Simulation summary

Compound & Space group & Case & Functional & Remark & Result & experimental value \\
\hline
cubic CsHgCl$_3$ & - & +1.5% axial strain in the [110] direction & PBEsol+D3 & - & lowest optical phonon at the zone centre (negative if imaginary) 40.22 cm⁻¹ & - \\
rhombohedral MnB$_2$ZrO$_6$ & R-3, No. 148 & - & MACE-MPA-0 (machine-learned potential) & - & lowest optical phonon at the zone centre (negative if imaginary) 135.5 cm⁻¹ & - \\
rock-salt BaTe & Fm-3m & - & DFT (PBEsol) & - & theoretical smallest direct gap 1.785 eV & - \\
trigonal ordered GaSe$_{0.75}$S$_{0.25}$ & P3m1, No. 156 & [11-20]–[0001] shear strain: +3.6% & vdW-DF & - & theoretical smallest direct gap 1.021 eV & - \\
trigonal Cd$_2$BiAsTe$_6$ & P31m, No. 157 & - & DFT-LDA & - & density of states within about 0.2 eV of the Fermi level 0.583 states/eV per atom & - \\
tetragonal Hf$_2$CN & P4/mmm, No. 123 & - & DFT (PBE) & - & density of states within about 0.2 eV of the Fermi level 0.219 states/eV per atom; mean Fermi velocity 9.052 10⁵ m/s & - \\
ordered Sn$_{0.5}$Ge$_{0.5}$O & - & nanosheet & PBE0@PBE & - & theoretical band gap 3.2 eV & - \\
tetragonal Ca$_2$ZrSnO$_6$ & P4/mmm, No. 123 & with the lattice vectors of Sr$_2$ZrSnO$_6$ & DFT (PBE) & - & theoretical band gap 2.6 eV & - \\
rhombohedral In$_2$GaAl$_2$P$_5$ & R3m, No. 160 & under biaxial strain of +1% in the (10-10) plane, other dimensions fixed & DFT (PBEsol) & - & mean distance to the nearest neighbour 2.409 Å; shortest distance from P to its first shell of neighbours 2.366 Å; longest distance from P to its first shell of neighbours 2.566 Å & - \\
CoCu3 & Pm-3m & - & DFT (PBEsol) & - & lowest optical phonon at the zone centre (negative if imaginary) 180.2 cm⁻¹ & - \\
SnMgO2 & Cm & - & DFT-LDA & doubtful & hole mass (harmonic mean over directions) 1.415 m_e & - \\
1T-SnSSe & - & (0001)-plane biaxial strain: +1.6% & PBE+D3(BJ) & - & strain normal to the (0001) plane -1.727 % & - \\
wurtzite CdTe & P63mc & - & hybrid DFT (HSE06) & - & theoretical smallest direct gap 1.636 eV & CdTe (P63mc): band gap 1.47 eV (film, UV-Vis absorption) \\
tetragonal ordered Ba0.5Sr0.5HfO3 & P4/mmm & biaxial ε∥ = -2%, (001) plane & DFT (PBE) & - & electron effective mass 0.47 m_e & - \\
trigonal ordered Hg$_{0.5}$Cd$_{0.5}$Se & P3m1, No. 156 & with the lattice vectors of HgMgSe$_2$ & HSEsol & - & theoretical band gap 0.6 eV & - \\
orthorhombic NbZrTi$_2$O$_8$ & Imm2, No. 44 & - & LAK & - & magnetic moment 0.1 μB/atom & - \\
orthorhombic GeSi$_5$ & Imm2, No. 44 & +3% axial strain in the [001] direction & DFT (PBEsol) & without LO-TO splitting & highest zone-center phonon 492 cm-1 & - \\
rhombohedral MgSbSe$_3$ & R-3, No. 148 & - & PBE+D3 & - & volume 27 Å³/atom & - \\
tetragonal NaZn$_2$Ge$_2$ & I4/mmm, No. 139 & - & DFT (r2SCAN) & without LO-TO splitting & highest zone-center phonon 254 cm-1 & - \\
trigonal ZrNbN$_2$ & P3m1, No. 156 & - & DFT (PBEsol) & - & density of states within about 0.4 eV of the Fermi level 0.388 states/eV per atom & - \\
trigonal MgSnPbBr$_6$ & P312, No. 149 & P = 6 GPa & DFT (PBEsol) & - & volume 27 Å³/atom & - \\
monoclinic SnCdGe$_2$N$_4$ & Cm, No. 8 & - & DFT (PBEsol) & - & volume 13 Å³/atom & - \\
TiMoPt2Ni2 & C2/m & -1% biaxial strain in the (001) plane & DFT (PBE) & - & longest distance from Ti to its first shell of neighbours 2.841 Å; strain normal to the (001) plane 1.119 % & - \\
In3GaP3As & R3m & -1% biaxial strain in the (0001) plane & DFT (PBEsol) & - & energy relative to the unstrained cell 2.225 meV/atom; mean in-plane stress, positive in tension -1.410 GPa & - \\
trigonal ordered SnS$_{1.5}$Se$_{0.5}$ & P3m1, No. 156 & (0001)-plane biaxial strain: -3.6% & PBEsol+D3 & - & theoretical band gap 0.2 eV & - \\
rhombohedral GeSc$_2$TiO$_6$ & R3, No. 146 & (0001)-plane biaxial strain: -1% & DFT-LDA & - & strain normal to the (0001) plane 1.386 % & - \\
hexagonal Al$_2$NP & P-6m2, No. 187 & - & vdW-DF-cx & doubtful: the gap is so narrow that the bands may be crossed or inverted & theoretical smallest direct gap 0.373 eV & - \\
rhombohedral AlBP$_2$ & R3m, No. 160 & - & DFT (r2SCAN) & without LO-TO splitting & highest zone-center phonon 712 cm-1 & - \\
rhombohedral KO$_3$Br & R3m, No. 160 & (0001)-plane biaxial strain: -1% & DFT (PBE) & - & electron effective mass 0.89 m_e & - \\
MoWB2 & I41md & - & MACE-MPA-0 (machine-learned potential) & - & formation energy -0.5 eV/atom & - \\
HfTaAl3C4 & P-6m2 & -0.8% uniaxial strain along [1-100] & SevenNet-l3i5 (machine-learned potential) & - & volume 12 Å³/atom & - \\
orthorhombic Ba$_4$PbZr$_5$O$_{15}$ & Cmmm, No. 65 & - & MACE-MPA-0 (machine-learned potential) & - & volume 15 Å³/atom & - \\